Computed values

According to PBEsol+DMFT, Cr2InB2 (space group Cmmm) (+3% uniaxial strain along [010]) has a calculated VBM–CBM gap of 0.00 eV. According to DSH, Mg<sub>3</sub>BN<sub>3</sub> (space group P6<sub>3</sub>/m, no. 176) (under 9 GPa) has a calculated VBM–CBM gap of 3.98 eV. At the PBEsol level, CaHgC<sub>4</sub>N<sub>4</sub>S<sub>4</sub> (space group I-4, no. 82) shows a calculated VBM–CBM gap of 2.53 eV. As measured, ZnS0.5Te0.5 (alloy) has a band gap of 2.36 eV. According to HSE06, Zn<sub>2</sub>STe (space group P3m1, no. 156) has a calculated VBM–CBM gap of 1.18 eV. At the WC level, half-Heusler HfIrSb (space group F-43m, no. 216) shows a calculated VBM–CBM gap of 0.86 eV. At the HSE06 level, CaCdZn<sub>2</sub>S<sub>4</sub> (space group Amm2, no. 38) shows a calculated VBM–CBM gap of 2.79 eV. At the PBEsol level, Na<sub>2</sub>InSbI<sub>3</sub>Br<sub>3</sub> (space group P1, no. 1) shows a calculated VBM–CBM gap of 1.19 eV. Measurements on MnS2 (Pa-3) find a band gap of 2.0 eV (approximate value quoted from Zhou et al.). At the r2SCAN+rVV10 level, MnS2 (space group R-3m) shows a calculated VBM–CBM gap of 0.25 eV. At the HISS level, Ag<sub>2</sub>Ga<sub>2</sub>GeO<sub>6</sub> (space group C2/m, no. 12) shows a calculated VBM–CBM gap of 3.33 eV. According to HSEsol, CsAgMgTe<sub>2</sub> (space group I-4m2, no. 119) has a calculated VBM–CBM gap of 2.36 eV. Experimentally, LuCoC2 (Amm2) has a band gap of 0 eV (a metal, no gap). According to HSE06, LuCoC2 (space group Amm2) has a calculated VBM–CBM gap of 0.00 eV. At the r2SCAN+rVV10 level, ZnV<sub>2</sub>Ga<sub>4</sub> (space group I4/mmm, no. 139) shows a calculated VBM–CBM gap of 0.00 eV. At the HSE06 level, Pb<sub>3</sub>SnS<sub>4</sub> (space group Amm2, no. 38) (+1.6% biaxial strain parallel to (001), zero out-of-plane strain) shows a calculated VBM–CBM gap of 1.53 eV. According to OFR2, YNiIn (space group P-62m) has a calculated VBM–CBM gap of 0.00 eV. At the HSE06 level, KNa2As (space group R3m) (on the lattice of KNa2P) shows a calculated VBM–CBM gap of 0.45 eV. According to HSE06, GaB<sub>2</sub>N<sub>2</sub>P (space group I-4m2, no. 119) (under 3 GPa) has a calculated VBM–CBM gap of 1.90 eV. At the HSE06 level, In2AlAs3 (space group Cmc21) shows a calculated VBM–CBM gap of 1.19 eV. At the MS-B86bl level, Sr<sub>2</sub>PtZn (space group P4/mmm, no. 123) shows a calculated VBM–CBM gap of 0.00 eV. At the HSE06@PBE level, ZnSiN<sub>2</sub> (space group R-3m, no. 166) (uniaxial [0001] strain of +0.8%) shows a calculated VBM–CBM gap of 3.63 eV. According to r²SCAN, B<sub>2</sub>Al<sub>4</sub>P<sub>5</sub>As (space group P3m1, no. 156) has a calculated VBM–CBM gap of 0.97 eV. When MnTe (hexagonal, P63/mmc) is measured, the optical gap is 1.35 eV (80 K, optical absorption). At the HSE03 level, MnTe (space group P4<sub>2</sub>/mnm, no. 136) (remark: not the ground state) shows a calculated VBM–CBM gap of 1.68 eV. According to LDA (VWN), NbCr<sub>2</sub>C<sub>2</sub>N (space group Amm2, no. 38) has a calculated VBM–CBM gap of 0.00 eV. At the GW (G₀W₀@PBE) level, SrHfN<sub>2</sub> (space group P4/nmm, no. 129) shows a calculated VBM–CBM gap of 2.47 eV. At the HSE12s level, SrNiSi (space group P4/nmm) shows a calculated VBM–CBM gap of 0.00 eV.